{"compound": "K2IrF6 (potassium hexafluoroiridate(IV))", "space_group": "P-3m1, trigonal", "method": "DFT-PBE", "density of states within about 0.2 eV of the Fermi level [states/eV per atom]": 0.757, "spin polarisation near the Fermi level [%]": -99.22, "largest spin moment on one atom [μB]": 0.692}
{"compound": "Cd2ZnS2Se", "space_group": "P3m1, trigonal", "method": "DFT-PBEsol", "calculated smallest direct gap [eV]": 0.480}
{"compound": "LaSb3O8", "space_group": "Cm, monoclinic", "system": "fixed LaBi3O8 cell", "method": "DFT-PBEsol", "mean distance to the nearest neighbour [Å]": 2.055, "mean distance from the Sb site to its first shell of neighbours [Å]": 2.195}
{"compound": "ZrSnO4", "space_group": "Cmmm, orthorhombic", "system": "-1% equibiaxial strain in (010)", "method": "rigid-ion Morse (force field)", "lowest optical phonon at the zone centre (negative if imaginary) [cm⁻¹]": 145.7}
{"compound": "Mg2CdZnS4", "space_group": "Pm, monoclinic", "method": "MACE-MPA-0 (machine-learned potential)", "formation energy [eV per atom]": -1.07}
{"compound": "MoSnS4", "space_group": "P-3m1, trigonal", "method": "LDA (VWN)", "density of states within about 0.2 eV of the Fermi level [states/eV per atom]": 0.232}
{"compound": "GaSbSTe2", "space_group": "R3m, rhombohedral", "method": "PBE+D3(BJ)", "volume [Å³ per atom]": 26.3}
{"compound": "Na2TeO3", "space_group": "Pma2", "measured": "Na2TeO3 (P21/c): formation enthalpy = -1003 kJ/mol", "method": "DFT-PBE", "remark": "doubtful: it includes the strain energy of another functional's geometry", "formation energy [eV per atom]": -1.35}
{"compound": "Ga2AlPAs2", "space_group": "Imm2", "system": "+1% biaxial strain in the (001) plane", "method": "DFT-PBE", "lowest optical phonon at the zone centre (negative if imaginary) [cm⁻¹]": 76.26}
{"compound": "Hf3Ge2", "space_group": "P4/mbm", "system": "-1% biaxial strain in the (110) plane", "method": "DFT-PBEsol", "density of states within about 0.2 eV of the Fermi level [states/eV per atom]": 0.673, "energy relative to the unstrained cell [meV/atom]": 3.184, "mean in-plane stress, positive in tension [GPa]": -2.727}
{"compound": "Co6Al2C", "space_group": "P4/mmm, tetragonal", "method": "MACE-MPA-0 (machine-learned potential)", "elastic constant C44 [GPa]": 107.5, "Poisson's ratio (Hill average)": 0.309, "longitudinal speed of sound in a polycrystal [km/s]": 6.647, "transverse speed of sound in a polycrystal [km/s]": 3.492, "elastic Debye temperature [K]": 527.0}
{"compound": "Nb4BPTe2", "space_group": "P-3m1, trigonal", "system": "-1.5% equibiaxial strain in (0001)", "method": "PET-OMat-S (machine-learned potential)", "energy relative to the unstrained cell [meV/atom]": 4.778, "mean in-plane stress, positive in tension [GPa]": -2.839}
{"compound": "TiNiSi4", "space_group": "R-3m, rhombohedral", "method": "MACE-MPA-0 (machine-learned potential)", "formation energy [eV per atom]": -0.34}
{"compound": "AlB2N2P", "space_group": "Cm, monoclinic", "method": "PET-OMat-S (machine-learned potential)", "volume [Å³ per atom]": 13.2}
{"compound": "In2CuSn3", "space_group": "P63/mmc", "method": "MACE-MPA-0 (machine-learned potential)", "remark": "without LO-TO splitting", "highest zone-center phonon frequency [cm⁻¹]": 138}
{"compound": "BaCaZr2O6", "space_group": "P4/mmm, tetragonal", "method": "DFT-PBEsol", "remark": "doubtful", "formation energy [eV per atom]": -3.31}
{"compound": "HgZnSeTe", "space_group": "R3m", "method": "DFT-HSE06", "calculated band gap [eV]": 0.51}
{"compound": "YIn4N5", "space_group": "R-3m, rhombohedral", "method": "PET-MAD-S 1.6 (machine-learned potential)", "remark": "without LO-TO splitting", "highest zone-center phonon frequency [cm⁻¹]": 581}
{"compound": "rutile-type silica", "measured": "a = 4.18, c = 2.67 Å (stishovite, 298 K), density = 4.28 g/cm³ (stishovite, ambient conditions)", "method": "DFT-PBE", "lattice constant a [Å]": 4.228, "lattice constant c [Å]": 2.689, "density [g/cm³]": 4.152, "mean distance to the nearest neighbour [Å]": 1.772}
{"compound": "InGaZnO4", "space_group": "R3m", "system": "-1.5% biaxial strain in the (0001) plane", "method": "PET-OMAD-S (machine-learned potential)", "energy relative to the unstrained cell [meV/atom]": 4.632, "mean in-plane stress, positive in tension [GPa]": -4.306}
{"compound": "Ge5Si", "space_group": "P-3m1, trigonal", "system": "-3% equibiaxial strain in (0001)", "method": "DFT-r2SCAN", "volume [Å³ per atom]": 21.1}
{"compound": "LuPb2AsO6", "space_group": "P4/mmm, tetragonal", "system": "pressure: 15 GPa", "method": "DFT-r2SCAN", "calculated band gap [eV]": 0.00}
{"compound": "Cr2O3S3", "space_group": "Cmmm, orthorhombic", "method": "CHGNet 0.3.0 (machine-learned potential)", "remark": "without LO-TO splitting", "highest zone-center phonon frequency [cm⁻¹]": 473}
{"compound": "NaAgNi2O3", "space_group": "P212121, orthorhombic", "method": "PBE+U", "formation energy [eV per atom]": -0.96}
{"compound": "Pb2SbVO6", "space_group": "Pmm2, orthorhombic", "method": "DFT-PBEsol", "lattice constant a [Å]": 3.983, "lattice constant b [Å]": 7.793, "lattice constant c [Å]": 4.647, "density [g/cm³]": 7.864, "mean distance to the nearest neighbour [Å]": 2.004}
{"compound": "Ga2NP", "space_group": "P3m1", "method": "AM05", "volume [Å³ per atom]": 15.8}
{"compound": "Cd2Hg2ZnTe5", "space_group": "R3m", "system": "-0.75% biaxial strain in the (0001) plane", "method": "DFT-PBE", "lattice constant a [Å]": 4.596, "lattice constant c [Å]": 57.06, "density [g/cm³]": 6.345, "mean distance to the nearest neighbour [Å]": 2.804, "shortest distance from Cd to its first shell of neighbours [Å]": 2.842, "longest distance from Cd to its first shell of neighbours [Å]": 2.864}
{"compound": "CdSnO3", "space_group": "C2/m", "system": "-3% biaxial strain in the (001) plane", "method": "DFT-r2SCAN", "longest distance from Sn to its first shell of neighbours [Å]": 2.110, "strain normal to the (001) plane [%]": 1.674}
{"compound": "RuCoNi", "space_group": "P3m1", "system": "+2% biaxial strain in the (0001) plane", "method": "WC", "density of states within about 0.2 eV of the Fermi level [states/eV per atom]": 1.470, "mean Fermi velocity [10⁵ m/s]": 2.923, "spin polarisation near the Fermi level [%]": -18.97, "largest spin moment on one atom [μB]": 1.400}
{"compound": "Bi2Te3 (bismuth telluride)", "system": "freestanding sheet, both in-plane lattice constants changed by -1%", "method": "DFT-PBEsol", "energy relative to the unstrained cell [meV/atom]": 1.769, "mean in-plane stress, positive in tension [N/m]": -0.742}
{"compound": "Hf5CuSn3", "space_group": "P63/mcm, hexagonal", "system": "pressure: 2 GPa", "measured": "Hf5CuSn3 (P63/mcm) at ambient pressure: a = 8.51 Å (X-ray powder diffraction)", "method": "DFT-PBEsol", "lattice constant a [Å]": 8.444, "lattice constant c [Å]": 5.719, "density [g/cm³]": 12.34, "mean distance to the nearest neighbour [Å]": 2.773, "shortest distance from Hf to its first shell of neighbours [Å]": 2.641, "longest distance from Hf to its first shell of neighbours [Å]": 3.046}
{"compound": "PbZnSe2", "space_group": "R-3m, rhombohedral", "system": "(0001) biaxial strain, ε∥ = -3.6%, ε⊥ = 0", "method": "DFT-PBEsol", "remark": "without LO-TO splitting", "highest zone-center phonon frequency [cm⁻¹]": 180}